KSb5S8 [Pc]
functional: RPBE
remark: it relaxed far from the starting structure
cell volume per atom: 38 Å3/atom

AgInTe2 [I-42d]
functional: AM05
cell volume per atom: 33 Å3/atom
expt.: volume = 33.02 Å³/atom (diffraction)

V2AlC MAX phase
functional: r2SCAN-L
cell volume per atom: 12 Å3/atom

CsCuZrS3 [Cmcm]
functional: optB86b-vdW
cell volume per atom: 23 Å3/atom

B33 HfPt [Cmcm]
functional: PBE+D3
cell volume per atom: 18 Å3/atom
expt.: HfPt (Pm-3m): volume = 16.85 Å³/atom (diffraction)

CsTa3O6(SeO3)2 [P-3m1]
functional: DFT (PBE)
cell volume per atom: 17 Å3/atom
expt.: volume = 15.47 Å³/atom (293 K, diffraction)

PbSiO3 [P2/c]
functional: vdW-DF2
cell volume per atom: 16 Å3/atom
expt.: volume = 14.79 Å³/atom (diffraction)

rock-salt SrSe
functional: B3LYP
cell volume per atom: 32 Å3/atom
expt.: volume = 30.23 Å³/atom (diffraction)

Bi12SiO20 [I23]
functional: BLYP
cell volume per atom: 18 Å3/atom
expt.: volume = 15.63 Å³/atom (diffraction)

FeGe(OH)6 [P1]
functional: LAK
cell volume per atom: 8 Å3/atom

K3B6O10Br [R3m]
functional: DFT (PBE)
cell volume per atom: 14 Å3/atom
expt.: volume = 13.08 Å³/atom (293 K, diffraction)

Sr2Bi2O5 [Pnma]
functional: MS2
cell volume per atom: 19 Å3/atom

Mg2Pb [Fm-3m]
functional: RPBE
cell volume per atom: 29 Å3/atom
expt.: volume = 26.62 Å³/atom (diffraction)

NaV2O4 [C2/c]
functional: r2SCAN+D3
cell volume per atom: 11 Å3/atom
expt.: volume = 11.58 Å³/atom (293 K, diffraction)

RbSn2Br5 [I4/mcm]
functional: DFT (PBEsol)
cell volume per atom: 31 Å3/atom

AuTeI [P21/c]
functional: DFT (PBEsol)
cell volume per atom: 33 Å3/atom
expt.: volume = 32.36 Å³/atom (diffraction)

cubic perovskite TlMnCl3 [Pm-3m]
functional: HSEsol
cell volume per atom: 24 Å3/atom

ferroselite (FeSe2)
functional: revPBE+D3
cell volume per atom: 16 Å3/atom
expt.: volume = 16.58 Å³/atom (diffraction)

BiVO2(SeO3)2 [P21/c]
functional: r2SCANh
cell volume per atom: 14 Å3/atom
expt.: volume = 13.71 Å³/atom (293 K, diffraction)

Cd2Re2O7 [Fd-3m]
functional: r2SCAN0
cell volume per atom: 12 Å3/atom
expt.: volume = 12.13 Å³/atom (diffraction)

C14 Laves phase NbFe2
functional: r2SCAN meta-GGA
cell volume per atom: 14 Å3/atom

hexagonal perovskite Ba5Ta4O15
functional: RPBE
cell volume per atom: 15 Å3/atom
expt.: volume = 14.29 Å³/atom (298 K, diffraction)

InSb2S4Cl [C2/m]
functional: DFT (PBEsol)
cell volume per atom: 24 Å3/atom
expt.: volume = 24.32 Å³/atom (293 K, diffraction)

Mg2Cu [Fddd]
functional: vdW-DF-cx
cell volume per atom: 18 Å3/atom
expt.: volume = 18.22 Å³/atom (diffraction)